{"formula": "niobium tungsten molybdenum silicide (NbW2MoSi8)", "sg": "#10", "case": "(010)-plane biaxial strain: +0.5%", "xc": "DFT-LDA", "lattice constant a [Å]": 6.437, "unit cell dimension b [Å]": 3.188, "cell parameter along the c axis [Å]": 8.550, "density ρ [g/cm^3]": 7.979, "⟨d_NN⟩ [Å]": 2.608, "d_min(Mo–first shell) [Å]": 2.607}
{"formula": "B-niobia", "sg": "#15", "lab value": "a = 12.73 Å (crystal structure determination, on the paper's own axes), density = 5.29 g/cm³ (B, X-ray)", "xc": "DFT (PBEsol)", "lattice constant a [Å]": 12.79, "unit cell dimension b [Å]": 4.886, "cell parameter along the c axis [Å]": 5.550, "density ρ [g/cm^3]": 5.255, "⟨d_NN⟩ [Å]": 1.862, "angle β between the conventional lattice vectors a and c [degrees]": 104.4}